Calculated properties

Mo3B2 [P4/mbm]; r2SCAN; N(E) within ~0.2 eV of EF 0.466 states/eV per atom
uranium iridium germanide (UIr₂Ge₂) [I4/mmm]; HSE06 (remark: not the ground state); N(E) within ~0.2 eV of EF 0.386 states/eV per atom; spin polarization near the Fermi level 36.04 %; largest single-site spin moment (m_max) 2.677 μB
BaLaTi2S5 [P4/mmm]; vdW-DF3-opt2; N(E) within ~0.2 eV of EF 0.408 states/eV per atom
BaIrSiO₆ [P312]; LDA; N(E) within ~0.2 eV of EF 0.758 states/eV per atom; spin polarization near the Fermi level 15.21 %; largest single-site spin moment (m_max) 0.355 μB
barium germanide (Ba₄Ge) [I4/m]; PBEsol; N(E) within ~0.2 eV of EF 0.885 states/eV per atom; polycrystalline shear modulus in the Voigt-Reuss-Hill approximation 7.68 GPa; E_VRH 19.22 GPa; single-crystal elastic constant C11 15.59 GPa; single-crystal elastic constant C12 9.33 GPa; single-crystal elastic constant C13 8.22 GPa
Pd-Ag-Sn compound Pd₂AgSn [P4/mmm], keeping the Pd₂CuSn lattice; HSEsol; N(E) within ~0.2 eV of EF 0.347 states/eV per atom; mean magnitude of the group velocity on the Fermi surface 7.751 10⁵ m/s; polycrystalline shear modulus in the Voigt-Reuss-Hill approximation 66.24 GPa; E_VRH 181.8 GPa; single-crystal elastic constant C11 293.3 GPa; single-crystal elastic constant C12 198.7 GPa
Ru-Al compound Ru₇Al₃ [C2/m], under 8 GPa; TM; N(E) within ~0.2 eV of EF 0.728 states/eV per atom
D019 MoIr₃; PBEsol; N(E) within ~0.2 eV of EF 0.583 states/eV per atom
W-Fe-Ni compound WFe₂Ni [P4/mmm]; LDA; N(E) within ~0.2 eV of EF 0.907 states/eV per atom; mean magnitude of the group velocity on the Fermi surface 2.702 10⁵ m/s; largest single-site spin moment (m_max) 0.000 μB
Cu5NiSn2 [R3m]; HSE06; N(E) within ~0.2 eV of EF 0.229 states/eV per atom
manganese aluminum germanide (MnAl₆Ge₂) [P6̄2m]; r2SCAN+rVV10; N(E) within ~0.2 eV of EF 0.285 states/eV per atom
gold silver arsenide (Au₂Ag₆As) [Immm]; PBEsol; N(E) within ~0.2 eV of EF 0.306 states/eV per atom; polycrystalline shear modulus in the Voigt-Reuss-Hill approximation 28.90 GPa; E_VRH 80.55 GPa; Poisson's ratio νH in the Hill approximation 0.393; vL (polycrystal) 3.672 km s⁻¹; polycrystalline transverse sound velocity 1.540 km s⁻¹
ZrCu6Al [P4/mmm]; PBEsol; N(E) within ~0.2 eV of EF 0.572 states/eV per atom
Y2Cu2Se [P-6m2]; PBEsol; N(E) within ~0.2 eV of EF 0.590 states/eV per atom
In3Sb2As [I4/mmm], +1.6% uniaxial strain along [110]; AM05; N(E) within ~0.2 eV of EF 0.587 states/eV per atom
V-Pd-Au compound VPdAu [Pmmm], -1% axial strain in the [001] direction; SCAN; N(E) within ~0.2 eV of EF 0.676 states/eV per atom
U-Co-Sn compound UCo₄Sn [F4̄3m], +1.5% strain along the [111] axis, no transverse cell relaxation; PBEsol; N(E) within ~0.2 eV of EF 1.281 states/eV per atom; strain energy 2.879 meV/atom; stress along the uniaxial loading direction (positive for tension) 4.394 GPa
strontium carbide (Sr₃C) [Cmme]; optB88-vdW; N(E) within ~0.2 eV of EF 1.018 states/eV per atom
Ru-Rh-Co compound Ru₄Rh₃Co [Pm], ε_biax = -0.8% in the (001) plane; PBEsol; N(E) within ~0.2 eV of EF 1.104 states/eV per atom; spin polarization near the Fermi level 5.33 %; largest single-site spin moment (m_max) 1.358 μB; strain energy 3.522 meV/atom; mean in-plane stress (negative in compression) -5.258 GPa
Fe-Sn compound Fe₃Sn [P6₃/mmc], +1% strain along the [11̄00] axis, no transverse cell relaxation; HSE06; N(E) within ~0.2 eV of EF 0.288 states/eV per atom; spin polarization near the Fermi level -17.56 %; largest single-site spin moment (m_max) 2.968 μB; vs experiment: unstrained Fe3Sn (P63/mmc): ordered moment 2.27 μB (single crystal, for Fe, 2 K, SQUID saturation magnetisation per Fe)
bct indium, +3% strain along the [001] axis, no transverse cell relaxation; HSE06; N(E) within ~0.2 eV of EF 0.380 states/eV per atom; mean magnitude of the group velocity on the Fermi surface 17.56 10⁵ m/s
Pt-Ni-Mg compound Pt₃Ni₃Mg₂ [Pmmm], keeping the Pt₃Ni₃Zn₂ lattice; mBEEF; N(E) within ~0.2 eV of EF 0.538 states/eV per atom; spin polarization near the Fermi level -47.18 %; largest single-site spin moment (m_max) 0.800 μB
Sc6CoNi [Pmmm], +2.4% uniaxial strain along [010], other dimensions held; PBEsol; N(E) within ~0.2 eV of EF 1.481 states/eV per atom; spin polarization near the Fermi level 1.10 %; largest single-site spin moment (m_max) 0.266 μB; strain energy 4.061 meV/atom; stress along the uniaxial loading direction (positive for tension) 2.905 GPa
Au-Ag-In-Sn compound Au₂AgIn₂Sn [R3m]; PBEsol; N(E) within ~0.2 eV of EF 0.354 states/eV per atom